DFT results

crystal  symmetry  expt.  functional  result
AgIn$_{2}$I$_{3}$  Pnma  -  hybrid DFT (HSE06)  calculated E$_{g}$^dir 2.56 eV; calculated band-gap energy (incl. SOC) 2.34 eV
kagome-staircase nickel orthovanadate  -  bulk modulus 143 GPa (powder, high-pressure X-ray diffraction to 7.6 GPa)  r2SCAN+U  bulk modulus B 142 GPa
LiSr4B3N6  Im-3m  -  r2SCAN+U ΔSCF, scaled to measurement  est. first 4f-to-5d transition energy of Ce(III) in absorption 2.66 eV
half-Heusler hafnium nickel stannide  F-43m  -  the study of doping limits (r2SCAN+rVV10, against HSE06's band edges)  n-type doping limit below the CBM -1.00 eV; p-type pinning energy relative to the VBM -0.64 eV